## (110) tetragonal LiInO₂ surface, 7.7 Å thick film
rVV10 results
remark: doubtful: it includes the strain energy of another functional's geometry
surface energy per unit area: 1.65 J m-2

## cubic Ta₅In₃ (space group Im3̄m)
GGA-PBEsol results
density of states within about 0.4 eV of the Fermi energy: 0.981 states/eV per atom

## (010) monoclinic Hg₆SeTe₅ surface (space group Cm), 20.5 Å thick film
GGA-PBEsol results
ionization potential (IP): 4.86 eV

## wurtzite CdS (space group P6₃mc)
r2SCANh results
computed maximum gap around the Fermi energy: 2.349 eV
computed energy of the lowest unoccupied state relative to the highest occupied state: 2.349 eV
measured: band gap = 2.5 eV (wurtzite)

## trigonal PtPBr (space group P3m1), sulfur-on-bromine substitution (SBr), 1 out of 9
PBE+D3(BJ) results
unit cell dimension a: 3.536 Å
lattice constant c: 5.574 Å
average nearest-neighbor distance at the 3-coordinate dopant site: 2.424 Å
change in average atomic volume: -4.411 %

## rhombohedral Cd₂Al₄S₇O (space group R3m)
r²SCAN results
volume per atom: 18.1 A^3/atom

## monoclinic W₃S₅Se (space group Cm), tantalum-on-tungsten substitution (TaW) (next to 5 S and 1 Se), 1 out of 9
optB88-vdW results
energy of substitution: -0.89 eV

## TaNbN2 (space group P-6)
PET-OMAD-S (machine-learned potential) results
ΔHf: -1.31 eV/atom

## bcc Fe (space group Im-3m), (001) surface, 4.2 Å film
GGA-PBE results
surface energy per unit area: 2.48 J m-2
measured: Fe (Im-3m): mean surface energy = 1.95 J/m² (in ultra high vacuum or helium)

## rock-salt TiN (space group Fm3̄m), lead-on-titanium substitution (PbTi), 1 out of 16
vdW-DF-cx results
density of states within about 0.4 eV of the Fermi energy: 0.385 states/eV per atom

## monoclinic TiSnS₄ (space group P2/m), 2D form, 2 layers thick
PBE+D3(BJ) results
cleavage energy: 0.42 J m-2

## CaNi4PbSi2 (space group P-6m2), neutral Pb vacancy, 32-atom cell
GGA-PBEsol results
mean radial shift ⟨Δr⟩ of the defect's first neighbours (negative if inward): 0.022 Å
maximum host-atom displacement Δr_max: 0.186 Å

## (001) monoclinic Ga₂Al₂GeO₈ surface (space group C2/m), 22.9 Å thick film
WC results
remark: doubtful: it includes the strain energy of another functional's geometry
surface energy per unit area: 1.76 J m-2

## ThGeO4 (space group I41/amd), Ta substituting for Th, 1 in 6
r2SCAN+D3(BJ) results
total spin moment ms of the cell: 1 μB

## hexagonal Ru₃Rh (space group P6̄m2), neutral vacant rhodium site (VRh), 36-site supercell, μ_Ru at the Ru-rich limit
r²SCAN results
E_f: 2.38 eV

## monoclinic Si₆GeCSn₄ (space group C2)
PET-OMAD-S (machine-learned potential) results
ΔHf: 0.25 eV/atom

## fergusonite LaNbO4 (space group C2/c), (010) surface, 11.4 Å film
GGA-PBEsol results
computed minimum direct band gap: 3.642 eV
measured: bulk LaNbO4 (monoclinic fergusonite, C2/c): band gap = 4.35 eV (powder, UV-vis diffuse reflectance)

## monoclinic TaW₅Nb₂C₆ (space group Pm)
GGA-PBEsol results
volume per atom: 11.4 A^3/atom

## trigonal ordered Mg₀.₅Zn₀.₅S₀.₅Se₀.₅ (space group P3m1), neutral vacant magnesium site (VMg), supercell of 36 atoms
HSE results
computed energy of the lowest unoccupied state relative to the highest occupied state: 0.781 eV

## BiCuSeO (space group P4/nmm), (100) surface, 5.9 Å film
RPBE results
remark: doubtful: it includes the strain energy of another functional's geometry
surface energy per unit area: 0.32 J m-2

## hexagonal ordered Hf₀.₅Zr₀.₅N (space group P6̄m2)
PET-OMat-S (machine-learned potential) results
C44: 113.6 GPa
VRH Poisson's ratio: 0.253
longitudinal sound velocity vl (polycrystalline): 6.406 km s⁻¹
S-wave velocity of the polycrystalline material: 3.686 km s⁻¹
elastic-constant Debye temperature TD: 533.2 K

## orthorhombic ordered Sn₀.₅Si₀.₅ (space group Cmc2₁)
GGA-PBEsol results
volume per atom: 26.9 A^3/atom

## SnO2 (space group P3121), (0001) surface, 10.4 Å film
PBE+D3(BJ) results
E_vac − E_CBM: 5.68 eV
measured: SnO2 (P42/mnm): electron affinity = 4.9 eV

## (110) tetragonal CrTiN₂ surface (space group P4/mmm), 8.3 Å thick film
SevenNet-0 (machine-learned potential) results
surface energy per unit area: 0.81 J m-2

## TaNbN (space group P31m), neutral N vacancy (site 2 of 2), 27-atom cell
r²SCAN results
mean radial shift ⟨Δr⟩ of the defect's first neighbours (negative if inward): 0.012 Å
maximum host-atom displacement Δr_max: 0.040 Å

## (112̄0) trigonal ordered W₀.₅Mo₀.₅N surface (space group P3m1), 7.3 Å thick film
PET-OMAD-S (machine-learned potential) results
surface energy per unit area: 1.62 J m-2

## SrCaSbI (space group P4/mmm), (110) surface, 9.9 Å film
PBE+D4 results
ionization potential (IP): 3.53 eV

## BaSnO2 (space group P21/c), (010) surface, 5.5 Å film
GGA-PBE results
surface energy per unit area: 0.24 J m-2

## (0001) hexagonal CrSn₂ surface (space group P6₄22), 12.4 Å thick film
LDA results
net spin moment: 0.82 μB/atom

## ordered Sb₂Se₂.₅S₀.₅, 2D form
r²SCAN results
computed E_gap: 1.31 eV

## MgZn2-type ZrOs₂
rev-vdW-DF2 results
density of states within about 0.4 eV of the Fermi energy: 0.897 states/eV per atom

## K2Mg3Ga3 (space group R3m), neutral Mg-on-Ga antisite (next to 4 Ga and 4 K), 32-atom cell
AM05 results
density of states within about 0.4 eV of the Fermi energy: 0.297 states/eV per atom